Simulation summary

Q: What does HISS give for NaAlSe2 [C2/c] (-0.8% biaxial strain in the (001) plane)?
A: The V/N is 24.8 Å³ per atom.

Task: estimate the DFT-PBEsol result for CdAu2Zn [P4/mmm].
Answer: V/N 16.9 Å³ per atom

Q: What does r²SCAN+SOC give for β-ZrSi (+1.2% uniaxial strain parallel to [010])?
A: The V/N is 17.8 Å³ per atom.
When unstrained ZrSi (Cmcm) is measured, the volume is 17.49 Å³/atom (diffraction).

Task: estimate the r²SCAN+SOC result for V3Ru [Immm].
Answer: V/N 13.2 Å³ per atom

Q: What does PET-OMAD-S (machine-learned potential) give for MgHfO3 [No. 155]?
A: The V/N is 12.1 Å³ per atom.

Q: What does DFT (r2SCAN) give for Tl3H2Br [No. 71] (under 1.5 GPa pressure)?
A: The V/N is 22.1 Å³ per atom.

Task: estimate the hybrid DFT (HSE06) result for GdIr2Si2 [I4/mmm] (+1% biaxial strain in the (001) plane).
Answer: V/N 16.7 Å³ per atom

Q: What does BLYP give for TiVCo2Sb2 [No. 115]?
A: The V/N is 17.6 Å³ per atom.

Task: estimate the HSE12 result for TaNbPd [No. 129].
Answer: V/N 16.8 Å³ per atom

Q: What does DFT (r2SCAN) give for NbWSbP [No. 44]?
A: The V/N is 17.9 Å³ per atom.

Q: What does r²SCAN-L give for Ta4Nb3 [No. 191] ((0001) in-plane biaxial strain of -2.4%)?
A: The V/N is 18.0 Å³ per atom.

Q: What does r²SCAN+rVV10 give for Y2LaNi [No. 99]?
A: The V/N is 27.4 Å³ per atom.

Q: What does DFT (r2SCAN) give for PtAl [No. 129]?
A: The V/N is 14.8 Å³ per atom.

Task: estimate the hybrid DFT (HSE06) result for Zn4SeSPo2 [No. 82] (+3% uniaxial strain parallel to [110]).
Answer: V/N 26.6 Å³ per atom

Q: What does hybrid DFT (HSE06) give for Sr2PtZn [R3m]?
A: The V/N is 33.7 Å³ per atom.

Q: What does PET-MAD-S 1.6 (machine-learned potential) give for Si3C [P3m1]?
A: The V/N is 14.6 Å³ per atom.

Q: What does GFN1-xTB (tight binding) give for W [Pm-3n] (+0.75% biaxial strain in the (001) plane)?
A: The V/N is 17.9 Å³ per atom.
Experiment gives unstrained W (Pm-3n) a volume of 16.42 Å³/atom (diffraction).

Q: What does DFT (r2SCAN) give for L12 Ni3Sn ((001) in-plane biaxial strain of +1.5%)?
A: The V/N is 12.7 Å³ per atom.
In the lab, unstrained Ni3Sn (Pm-3m) shows a volume of 13.03 Å³/atom (diffraction).

Task: estimate the DFT (r2SCAN) result for Al6P5As [No. 156].
Answer: V/N 20.9 Å³ per atom

Q: What does DFT (r2SCAN) give for α-Zn2V2O7 [No. 15] (-1% uniaxial strain parallel to [001])?
A: The V/N is 13.1 Å³ per atom.
In the lab, unstrained Zn2V2O7 (C2/m) shows a volume of 12.71 Å³/atom (diffraction).

Task: estimate the DFT-PBEsol result for ordered Mg0.4Cd0.6O [No. 139].
Answer: V/N 11.9 Å³ per atom

Q: What does r²SCAN+rVV10 give for FePd2Cu [No. 123] (+0.75% uniaxial strain parallel to [001])?
A: The V/N is 13.4 Å³ per atom.

Q: What does DFT-PBEsol give for Hf3CO2 [No. 139]?
A: The V/N is 11.8 Å³ per atom.

Q: What does PET-OMat-S (machine-learned potential) give for SbNO [No. 24]?
A: The V/N is 20.6 Å³ per atom.